Calculated properties

## LaYAgZn in #216
DFT-LDA results
calculated E_gap: 0.00 eV

## LuAuOS in #67, constrained to the LaAuOS lattice
DFT-LDA results
calculated E_gap: 0.24 eV

## ordered GaAs0.5Sb0.5 in #115, biaxial ε∥ = +0.75%, (001) plane
WC results
calculated E_gap: 0.00 eV
experiment: unstrained GaAs0.5Sb0.5 (alloy, F-43m): band gap 0.81 eV

## GeBi2Te4 in R-3m
rVV10 results
calculated E_gap: 0.50 eV
experiment: band gap 0.2 eV

## chalcopyrite ZnGeP2 in I-42d, +1% biaxial strain in the (110) plane
HSEsol+SOC results
calculated E_gap: 1.80 eV
experiment: unstrained ZnGeP2 (I-42d): band gap 2.1 eV (single crystal, 300 K)

## CuZn2AlTe4 in I-42m
GGA-PBEsol results
calculated E_gap: 1.14 eV

## Zn2SnGeO6 in #146
GW (G0W0 from PBEsol) results
calculated E_gap: 3.66 eV

## K5CuO4 in #12
HSE results
calculated E_gap: 2.51 eV